DFT results

Compound & Space group & System & Theory & Remark & Result & observed \\
\hline
open-framework silicon (Si24) & Cmcm & - & RPBE & - & bulk modulus B 74 GPa & bulk modulus = 91 GPa (powder, synchrotron X-ray diffraction in a diamond anvil cell) \\
trigonal ordered Cd$_{0.5}$Hg$_{0.5}$Te & P3m1 & +2% biaxial strain in the (0001) plane & DFT (PBEsol) & - & total energy per atom referenced to zero strain 5.860 meV atom⁻¹; average of the two in-plane principal stresses (tension taken as positive) 1.409 GPa & - \\
wurtzite zinc oxide & - & -2% uniaxial strain along [1-100] & SevenNet-l3i5 (machine-learned potential) & - & total energy per atom referenced to zero strain 1.675 meV atom⁻¹; uniaxial stress σ (positive in tension) -2.123 GPa & - \\
trigonal GeSSe & P3m1 & -1% uniaxial strain along [11-20] & PBE+D3(BJ) & - & DOS within ~0.2 eV of E$_{F}$ 0.213 states/eV per atom; total energy per atom referenced to zero strain 0.615 meV atom⁻¹; uniaxial stress σ (positive in tension) -0.999 GPa & - \\
monoclinic Mg$_{3}$Bi$_{2}$S$_{2}$Cl$_{8}$ & C2/m & - & PBE+D3 & doubtful: it includes the strain energy of another functional's geometry & formation energy -1.27 eV/atom & - \\
gaspéite (nickel carbonate) & - & - & DFT (PBEsol) & - & highest spin magnetic moment among all atomic sites 1.509 μ_B & ordered moment = 1.9 μB (for Ni, at 4.5 K, by neutron diffraction, on a powder) \\
monoclinic YIn$_{2}$Cu$_{3}$O$_{6}$ & C2/m & +2.4% uniaxial strain along [001] & PET-OMAD-S (machine-learned potential) & - & total energy per atom referenced to zero strain 2.972 meV atom⁻¹; uniaxial stress σ (positive in tension) 3.019 GPa & - \\
rhombohedral Sr$_{3}$W$_{2}$O$_{9}$ & R-3c & - & DFT (LDA) & - & D$_{calc}$ 7.315 g/cm3; mean nearest-neighbour distance 2.041 Å; cell parameter a 9.591 Å; lattice constant c 13.24 Å; Sr-site bond length averaged over the 12 nearest neighbours 2.753 Å & - \\
orthorhombic Tm$_{5}$Mn$_{2}$In$_{4}$ & Pbam & - & DFT (PBE) & - & formation energy -0.26 eV/atom & - \\
Nb2HfMoS4Se4 & - & sheet & HSEsol & - & ionization potential 6.21 eV & - \\
orthorhombic CuGe$_{2}$N$_{3}$ & Cmc2$_{1}$ & -2.4% biaxial strain in the (001) plane & revPBE+D3(BJ) & - & DOS within ~0.4 eV of E$_{F}$ 0.037 states/eV per atom & - \\
orthorhombic NbW & Cmmm & - & SCAN & - & DOS within ~0.2 eV of E$_{F}$ 0.607 states/eV per atom & - \\
β-Mg3As2 & P-3m1 & - & DFT (PBEsol) & - & polycrystalline shear modulus in the Voigt-Reuss-Hill approximation 29.24 GPa; VRH-averaged elastic modulus E 75.19 GPa; C$_{11}$ 105.5 GPa; C$_{12}$ 48.20 GPa; C$_{13}$ 31.87 GPa & - \\
InS (indium monosulfide) & - & 2D form & HSE06@PBE & - & E$_{vac}$ − E$_{CBM}$ 4.43 eV & - \\
orthorhombic ordered NiGe$_{0.5}$Si$_{0.5}$ & Pmn2$_{1}$ & +2% biaxial strain in the (010) plane & rSCAN & - & DOS within ~0.2 eV of E$_{F}$ 0.312 states/eV per atom & - \\
rhombohedral ordered InAl$_{0.5}$Ga$_{0.5}$O$_{3}$ & R3 & - & HSE06@PBE & - & calculated lowest direct band-gap energy E$_{dir}$ 3.780 eV & - \\
orthorhombic RbMgVF$_{6}$ & Imma & - & PBE+U & - & cell parameter a 7.299 Å; b-axis length 7.524 Å; lattice constant c 10.46 Å & - \\
cubic CeO (cerium monoxide) & Fm-3m & - & DFT (r2SCAN) & doubtful & DOS within ~0.2 eV of E$_{F}$ 0.924 states/eV per atom & - \\
monoclinic MoSeTe & P2$_{1}$/m & - & PBE+D3(BJ) & - & volume 22.3 A^3/atom & - \\
trigonal In$_{3}$SbAs$_{2}$ & P3m1 & - & DFT (PBE) & doubtful & D$_{calc}$ 5.397 g/cm3 & - \\
monoclinic CSi$_{2}$N$_{4}$ & P2$_{1}$/m & - & GFN1-xTB (tight binding) & without LO-TO splitting & top zone-centre optical mode 1099 cm-1 & - \\
δ-titanium hydride & Fm-3m & - & DFT (PBE) & - & average Fermi velocity 1.896 10⁵ m/s & - \\
hexagonal TiS$_{2}$ (titanium disulfide) & P6$_{3}$/mmc & -1% uniaxial strain along [0001] & rVV10 & - & total energy per atom referenced to zero strain 0.348 meV atom⁻¹; uniaxial stress σ (positive in tension) -0.523 GPa & - \\
monoclinic HfSn$_{3}$O$_{8}$ & P2 & on the lattice of HfTi3O8 & HSEsol & - & calculated band gap 4.71 eV & - \\